First-principles data

Formula  Symmetry  Case  Functional  Result  measured
trigonal Rh6Os3Hf7Mg2  P-3m1  -  DFT-PBE  formation energy -0.76 eV per atom  -
Mg2CdAs2  P3m1  -  hybrid DFT (HSE06)  calculated band gap 0.97 eV  -
tetragonal PdNiCo2N  P4/mmm  -  DFT-PBE  formation energy 0.03 eV per atom  -
orthorhombic Cr7B10  Cmmm  compare: elements  RPBE  band gap in RPBE 0.00 eV  -
orthorhombic Pt3Lu2Si5  Ibam  -  DFT (r2SCAN)  density 10.76 g/cm³; cohesive energy 5.84 eV/atom; states at Fermi level 0.251 per eV per atom  -
PbMgO3  R3c  -  hybrid DFT (HSE06)  calculated band gap 2.18 eV  -
tetragonal thorium ditelluride  I41/amd  -  r²SCAN+rVV10  formation energy -1.26 eV per atom  -
orthorhombic lead hafnium oxide  Cmcm  -  hybrid DFT (HSE06)  calculated least direct gap 3.89 eV  PbHfO3 (perovskite, Pbam): band gap = 3.4 eV (optical measurement)
rhombohedral ZnBa2TeO6  R-3m  -  hybrid DFT (HSE06)  calculated band gap 4.00 eV  band gap = 3.52 eV (12-layer polytype, powder, UV-visible absorption)
KLaCuO2(CO3)  P4bm  -  DFT (r2SCAN)  density 4.72 g/cm³; energy above competing phases 33 meV/atom; cohesive energy 5.52 eV/atom  -
Pb2Au4SeS3  P21  -  r²SCAN+rVV10  density 9.43 g/cm³; energy above competing phases 28 meV/atom; cohesive energy 3.61 eV/atom  -
NaAlSi3O8  P2  -  DFT (r2SCAN)  volume 14.0 Å³ per atom  NaAlSi3O8 (P-1): volume = 12.69 Å³/atom (13 K, diffraction)
hexagonal SnIrY  P-62m  -  r²SCAN+rVV10  volume 20.8 Å³ per atom  -
hexagonal Hf2ErB6  P6/mmm  -  DFT-PBE  formation energy -0.90 eV per atom  -
orthorhombic PtMnCa2Si  Cmcm  -  DFT (r2SCAN)  volume 21.6 Å³ per atom  -
tetragonal Hg2IBr  I4mm  -  r²SCAN+D4  magnetic moment 0.00 μB per atom  -
Pb2ScTaO6  R3  -  DFT-PBE  magnetic moment 0.00 μB per atom  -
cubic PtGeS  P213  -  DFT (r2SCAN)  volume 17.1 Å³ per atom  -
orthorhombic SnCuPd  Pnma  -  DFT (r2SCAN)  density 9.91 g/cm³; cohesive energy 3.96 eV/atom; states at Fermi level 0.304 per eV per atom  -
C14 CeOs2  P63/mmc  -  DFT-PBE  bulk modulus 205 GPa  -
SrCaTiO4  Aem2  -  hybrid DFT (HSE06)  calculated least direct gap 3.60 eV  -
orthorhombic CdKI3  Pnma  -  the learned potential PET-MAD, at its own relaxed structure and not DFT's  volume in a learned potential, at its own relaxed structure 38.25 Å³ per atom; formation energy in a learned potential, at its own relaxed structures -1.100 eV per atom; energy above rivals in a learned potential, at its own relaxed structures 30 meV per atom  -
tetragonal MoAu2O4  I41/amd  -  DFT-PBE  formation energy -1.02 eV per atom  -
rhombohedral Y3CaH6  R-3m  -  DFT-PBE  magnetic moment 0.00 μB per atom  -